Simulation summary

formula, space group, system, functional, remark, result, measured
trigonal Zn5S4Te, P3m1, -1% [1-100] uniaxial strain, HSE12s, -, calculated band gap 1.07 eV, -
tetragonal YMnSi, P4/nmm, -, optB88-vdW, -, energy of formation -0.57 eV per atom, -
Li7O2Cl3, I4/mmm, -, r2SCAN meta-GGA, -, lowest optical phonon at the zone centre (negative if imaginary) 104.7 cm⁻¹; mean electronic relative permittivity 2.909; long-wavelength refractive index (mean over directions) 1.706; birefringence (extraordinary less ordinary index) -0.004, -
tetragonal MgInAlTe4, I-4, -, DFT (PBEsol), -, lowest optical phonon at the zone centre (negative if imaginary) 50.75 cm⁻¹; mean electronic relative permittivity 8.094; mean lattice thermal conductivity at 300 K 2.558 W/(m K); lattice thermal conductivity across the c axis at 300 K 2.216 W/(m K); lattice thermal conductivity along the c axis at 300 K 3.244 W/(m K); mean lattice thermal conductivity at 300 K with a single isotope of each element 2.597 W/(m K), -
rhombohedral La2Ru3Pt, R-3m, -, SevenNet-0 (machine-learned potential), -, lowest optical phonon at the zone centre (negative if imaginary) -52.91 cm⁻¹, -
calcite calcium carbonate, R-3c, under 5 GPa pressure, DFT (PBEsol), -, elastic constant C33 100.9 GPa; elastic constant C44 40.18 GPa; Poisson's ratio (Hill average) 0.353; longitudinal speed of sound in a polycrystal 7.184 km/s; transverse speed of sound in a polycrystal 3.422 km/s; elastic Debye temperature 507.5 K, "CaCO3 (calcite, R-3c): longitudinal speed of sound = 6.26 km/s (average for zero-porosity isotropic aggregate); CaCO3 (calcite, R-3c) at ambient pressure: C33 = 80.1 GPa (single crystal, 298 K), C44 = 34.2 GPa (single crystal, 298 K), Poisson's ratio = 0.314 (298 K, Hill average of single-crystal stiffnesses, ultrasonic pulse), transverse speed of sound = 3.27 km/s, Debye temperature = 494.8 K (single crystal, 298 K, from elastic constants, Hill average from single-crystal elastic constants, ultrasonic pulse)"
B4P3N, Imm2, -, rVV10, -, hole mass (harmonic mean over directions) 0.341 m_e; highest zone-centre vibration of the computed cell 1127 cm⁻¹, -
hexagonal Zr6RuAlC4, P-6m2, -, DFT (PBEsol), -, bulk modulus 173 GPa, -
1T-TaSe2, P-3m1, -2% uniaxial strain along [1-100], rev-vdW-DF2, -, volume 21.9 Å³ per atom, unstrained TaSe2 (P63/mmc): volume = 21.75 Å³/atom (diffraction)
tetragonal NaH2N, P-421m, "biaxial ε∥ = -1.5%, (001) plane", DFT-LDA, without LO-TO splitting, top optical phonon 3213 cm⁻¹, "unstrained NaH2N (Fddd): highest zone-centre phonon = 3261 cm⁻¹ (powder, 295 K, Raman spectroscopy)"
Co3GeAl2, P4/mmm, -, r2SCAN meta-GGA, -, net moment 0.27 μB per atom, -
KNa2BiBr6, R3, -, revTPSS, doubtful: it includes the strain energy of another functional's geometry, energy of formation -1.40 eV per atom, -